DFT results

We ran mBJ on ScGa2AlN4 [Pm, No. 6] and found that its CBM effective mass is 0.29 mₑ. When Cs2SnBr4Cl2 [I4/mmm, No. 139] is calculated with AM05, the theoretical minimum direct energy gap is 1.459 eV. When TaRuCoNi [F-43m, No. 216] is calculated with PET-OMat-S (machine-learned potential), the elastic stiffness coefficient c11 is 169.0 GPa, the elastic stiffness coefficient c12 is 232.8 GPa and the elastic stiffness coefficient c44 is 105.6 GPa. Measurements on unstrained Ba2FeWO6 (I4/m) find an ordered moment of 3.49 μB (for Fe, 10 K, neutron powder diffraction). We ran DFT-PBE on double perovskite Ba2FeWO6 [Fm-3m, No. 225] ((001)-plane biaxial strain: -1%) and found that its DOS near EF (about ±0.2 eV) is 0.222 states/eV per atom, its spin polarisation in the vicinity of the Fermi level is -100 % and its maximum local spin moment is 3.705 μ_B. We ran SCAN on K2AlBZrO6 [R3m, No. 160] and found that its theoretical minimum direct energy gap is 4.236 eV. We ran LDA (VWN) on MoSeTe [R3m, No. 160] and found that its direction-averaged hole mass mh (harmonic mean) is 1.069 mₑ. We ran AM05 on CoCuSi2As2 [R3m, No. 160] and found that its DOS near EF (about ±0.2 eV) is 0.555 states/eV per atom. Experimentally, unstrained Rh6B2Sn5 (P-62m) has a volume of 15.92 Å³/atom (diffraction). We ran SevenNet-l3i5 (machine-learned potential) on Rh6B2Sn5 [P-62m] (+0.8% uniaxial strain along [11-20]) and found that its average volume per atom is 16.8 Å^3/atom. We ran r2SCAN+D3(BJ) on Hf2CO2 [I4/mmm, No. 139] and found that its ρ is 8.681 g/cm3, its mean distance to the closest neighbouring atom is 2.157 angstrom, its length of lattice vector a is 4.123 angstrom, its cell length c is 9.023 angstrom and its O-site bond length averaged over the 4 nearest neighbours is 2.345 angstrom. We ran PBE+D3(BJ) on PbZnSSe [P3m1] (-0.75% uniaxial strain along [1-100]) (remark: doubtful: the gap is so narrow that the bands may be inverted) and found that its CBM effective mass is 0.11 mₑ. We ran PET-OMat-S (machine-learned potential) on GaInN2 [P3m1, No. 156] and found that its average volume per atom is 13.9 Å^3/atom. We ran MACE-MPA-0+D3(BJ) (machine-learned potential) on Ge2ZrTiO8 [P2] (-0.75% biaxial strain in the (001) plane) and found that its average volume per atom is 11.8 Å^3/atom.